DFT results

formula & symmetry & system & method & remark & result & experiment \\
\hline
scheelite hafnium germanate & - & $\mathrm{Sb_{Ge}}$, site fraction 1/4 & DFT (PBEsol) & - & lattice constant a 4.932 Å; lattice constant c 10.46 Å; mean distance from the doped site to its 4 nearest neighbours 2.006 Å; change in volume per atom 3.885 % & - \\
BiSbTe3 & R3m & sheet, 2 layers & r2SCAN+rVV10 & doubtful & ionization energy 4.86 eV & - \\
GeSe2O6 & P21/c & (010) surface, 7.0 Å film & r2SCAN meta-GGA & - & computed smallest direct gap 3.797 eV & bulk GeSe2O6 (P21/c): band gap = 5.27 eV (powder, optical diffuse reflectance) \\
ZrSSe & P3m1 & sheet, 2 layers & HSE06@PBE & doubtful & ionization energy 6.16 eV & - \\
Sn2Ge2Se2STe & Pm & - & rev-vdW-DF2 & - & density 5.498 g/cm³; mean distance to the nearest neighbour 2.637 Å; lattice constant a 4.601 Å; lattice constant b 4.049 Å; lattice constant c 11.35 Å; β of the conventional cell 90.40 ° & - \\
TiTaCoAl3 & Amm2 & (010) surface, 7.3 Å film & DFT (PBEsol) & - & density of states within about 0.2 eV of the Fermi level 0.884 states/eV per atom & - \\
tungsten mononitride (WN) & P6$_3$mc & - & DFT-LDA & - & density of states within about 0.4 eV of the Fermi level 0.640 states/eV per atom & - \\
Al2In2Sb3N & Cmm2 & - & MACE-MPA-0 (machine-learned potential) & doubtful: it relaxed to a cell whose proportions differ from the given one's by over 8% & bulk modulus 54 GPa & - \\